Computed values

* Ba2FeZr3F20 (space group P1): r²SCAN incompressibility 19 GPa
* Ba3V2O8 (space group R-3m), (0001) surface: r²SCAN+rVV10 ionization potential (IP) 4.74 eV
* NbV2C2 (space group R-3m, No. 166), Se_i: r²SCAN Se binding energy (one added atom) -3.48 eV, change in cell volume induced by one extra selenium atom 17.7 Å³, ΔM_tot of the cell on adding one Se atom 0.00 μB
* Zn4Te3Se (space group P-43m), interstitial Fe: r²SCAN+rVV10, against HSE06's band edges donor transition level below the conduction band minimum 0.11 eV, deepest defect energy level (above the VBM or below the CBM, whichever is closer) 0.35 eV
* NbWO5 (space group P-1), (1-10) surface: r²SCAN E_vac − E_F 5.84 eV
* hexagonal close-packed Tm, spin polarization neglected: r²SCAN+rVV10 average volume per atom 29.7 Å3/atom; vs lab value: Tm (P63/mmc): volume = 30.27 Å³/atom (diffraction)
* Ag2BeSnTe4 (space group I-4, No. 82): r²SCAN r2SCAN electronic dielectric constant 10.75
* Ni5S8 (space group F-43m), (100) surface, no spin: GGA-PBEsol E_vac − E_F 5.38 eV
* Hf5NiSn3 (space group P63/mcm, No. 193), (10-10)-oriented surface, spin polarization neglected: DFT-LDA E_vac − E_F 4.54 eV
* TiIrZn2 (space group Pmmn, No. 59): r²SCAN calculated density 10.81 g/cm^3, decomposition energy ΔE_d (compound minus competing phases) 5 meV atom⁻¹, atomisation energy per atom 4.22 eV per atom, total DOS at the Fermi energy 0.40 per eV per atom
* Nd2O2(O2) (space group C2/m, No. 12): r²SCAN r2SCAN electronic dielectric constant 4.05
* ZrNi3Si2 (space group C2/m, No. 12): r²SCAN average volume per atom 13.0 Å3/atom
* Mg17Al11Si (space group Cm, No. 8): r²SCAN net spin moment 0.00 Bohr magnetons per atom
* Sc3SiN2 (space group P63/mmc): r²SCAN elongation of the Wulff polyhedron 2.06, ECS flatness 1, dominant facet family's share of the equilibrium crystal shape (ECS) area 57 %, average surface energy of the equilibrium crystal shape 1.71 J/m^2, energy of formation of a 5 nm nanocrystal -1.441 eV per atom, Wulff shape sphericity Ψ 0.87
* Mg2CdZn2S5 (space group Cmc21, No. 36): HSE average volume per atom 22.1 Å3/atom
* Ti2ON2 (space group Cmc21, No. 36): HSE calculated minimum direct band gap 3.34 eV